Formula, Symmetry, Case, Theory, Remark, Result, observed
Al2AsP, P-4m2, -, HSE06, -, theoretical band gap 1.89 eV, -
ScHf2Sn, P4/mmm, (111) surface, r2SCAN, -, work function 3.95 eV, -
BaY2NiO5, Immm, -, Boltzmann equation in r2SCAN+U, without scattering by spins, ratio of the best direction's lattice thermal conductivity to the worst's at 300 K by the Boltzmann equation in r2SCAN+U 1.49; lattice thermal conductivity in its worst direction at 300 K by the Boltzmann equation in r2SCAN+U 2.67 W/(m K); mean lattice thermal conductivity at 300 K by the Boltzmann equation in r2SCAN+U 3.34 W/(m K), -
MgGaO(BO3), Pnma, -, G0W0 with spin-orbit coupling, -, theoretical band gap 6.54 eV, -
Cu2CoSiO5, P21, -, r2SCAN+U, -, "strongest infrared line 912 cm⁻¹; strength of the strongest infrared line 614 km/mol per formula unit; strength per volume of all the infrared lines 57.82 km/mol per Å³; share of the strongest infrared line in the strength of all 11 %; highest vibration at Γ, without the longitudinal shift 1005 cm⁻¹", -
BaRh3Ga2, P6/mmm, -, r2SCAN, -, width of the hyperbolic range of photon energy 0.00 eV; chroma C* 5; lightness L* 78; redness a* -3; yellowness b* 4; least plasma energy over polarisations 3.58 eV, -
Mg4Se3S, R3m, -, HSE06, -, theoretical band gap 3.65 eV, -
Ta2Te2Se, P21/m, -, r2SCAN, -, shear modulus 38 GPa; Young's modulus 95 GPa, -
AgCuCdSiTe4, I-4, -, r2SCAN+rVV10, -, volume 29.2 Å³/atom, -
CaTi2S4, P-1, -, r2SCAN, -, shear modulus 44 GPa; Young's modulus 107 GPa, -
Ga3AlO6, P-1, "temperature: 300, grain: 3", r2SCAN, -, lattice thermal conductivity in its best direction at 300 K by the Boltzmann equation in r2SCAN 17.46 W/(m K); mean lattice thermal conductivity with one isotope of each element at 300 K by the Boltzmann equation in r2SCAN 15.87 W/(m K); share of the heat-carrying phonons' scattering that is by four-phonon collisions at 300 K by the Boltzmann equation in r2SCAN 3.0 %; free path beyond which half of the heat is carried at 300 K by the Boltzmann equation in r2SCAN 101.3 nm; lattice thermal conductivity along a at 300 K by the Boltzmann equation in r2SCAN 17.33 W/(m K); lattice thermal conductivity along b at 300 K by the Boltzmann equation in r2SCAN 13.85 W/(m K), -
LaTe5, Cmcm, -, r2SCAN+D4, -, density 5.61 g/cm³; energy above competing phases 162 meV/atom; states at Fermi level 0.40 per eV per atom, -
γ-TiH, P42/mmc, -, r2SCAN, -, "phonon-limited resistivity at 300 K along the best direction in r2SCAN, with any correction for spin-orbit coupling 16.59 μΩ cm", -
hcp V, -, -, r2SCAN, -, net moment 0.00 μB/atom, -
SrMg2Bi2, P-3m1, -, r2SCAN+rVV10, -, density 5.82 g/cm³; energy above competing phases -105 meV/atom; cohesive energy 2.89 eV/atom, -
HgCd4Se5, R3m, -, r2SCAN's bands fitted to HSE06's (with spin-orbit coupling), -, "band gap of the bands used, in HSE06 with spin-orbit coupling 0.86 eV", -
orthorhombic SiSe2, Ibam, -, r2SCAN+rVV10, -, volume 28.0 Å³/atom, volume = 28.25 Å³/atom (diffraction)
CaPbTi2O6, Amm2, -, r2SCAN, -, energy of formation -2.98 eV/atom, -
Ba2LaPt, P4/nmm, -, r2SCAN, -, largest atomic moment 0.07 μB; magnetisation 0.01 T; size of the spin polarisation at Fermi level 15 %; lead of parallel spins over the best other order 29 meV per magnetic atom, -
Cs2Cu2TiSe4, P42/mcm, -, r2SCAN, -, density 5.05 g/cm³; energy above competing phases -54 meV/atom; cohesive energy 3.80 eV/atom, -
orthorhombic ZnSnN2, Pna21, (120) surface, r2SCAN, -, ionization energy 5.13 eV, -
olivine FePO4, Pnma, -, r2SCAN+U, -, shear modulus 53 GPa; Young's modulus 123 GPa, -
Sb4S3, Pnma, -, r2SCAN, -, bulk modulus 7 GPa, -
Sb3SiSe6, R3, (10-14) surface, r2SCAN+rVV10, -, surface energy 0.25 J/m2, -